Simulation summary

NaH (Fm-3m) was studied in MS2, where its formation energy from the elements equals -0.30 eV atom⁻¹. Experiment gives it a formation enthalpy of -13.6 kcal/mol, or -0.295 eV/atom (298 K).

cubic gadolinia was studied in HSEsol, where its computed smallest direct gap equals 5.13 eV. Experiment gives Gd2O3 (C2/m) an optical gap of 5.1 eV (roughly, at an unstated temperature, by electron energy-loss spectroscopy, on a thinned polycrystal).

NaCl-type cesium hydride was studied in HSE06+D3, where its bulk modulus B equals 11 GPa. Measurements on it find a bulk modulus of 8 GPa (NaCl structure).

LuFe2O4 (R-3m) was studied in r2SCAN+U, where its mean atomic volume equals 12.3 Å³ per atom. When it is measured, the volume is 12.34 Å³/atom (diffraction).

Within r2SCAN+rVV10, OsAl2 (I4/mmm) is found to have a formation energy from the elements of -0.61 eV atom⁻¹.

FeB-type PtY was studied in hybrid DFT (HSE06), where its mean atomic volume equals 22.1 Å³ per atom.

tricobalt tetroxide (No. 227) was studied in vdW-DF2, where its lattice constant a equals 8.287 angstrom. In experiments on it, a = 8.063 Å (spinel, calcined catalyst powder, 36.8 nm crystallites, XRD).

Within r2SCAN+rVV10, BiCu3O2(SeO3)2Cl (Pmmn) is found to have a local spin moment on Cu of 0.68 μB.

Within B3LYP, calomel (mercury(I) chloride) is found to have a formation energy from the elements of -0.59 eV atom⁻¹. Experimentally, HgCl (I4/mmm) has a formation enthalpy of -264.9 kJ/mol for Hg2Cl2 (calomel, 298.15 K).

vacancy-ordered double perovskite cesium tin(IV) bromide (No. 225) was studied in optB88-vdW, where its formation energy from the elements equals -1.33 eV atom⁻¹.

CoGa3 (No. 136) was studied in DFT (r2SCAN), where its crystal cohesive energy equals 3.50 eV atom⁻¹.

Within BEEF-vdW, Fe2Ge3 (P-4c2) is found to have a local spin moment on Fe of 1.01 μB.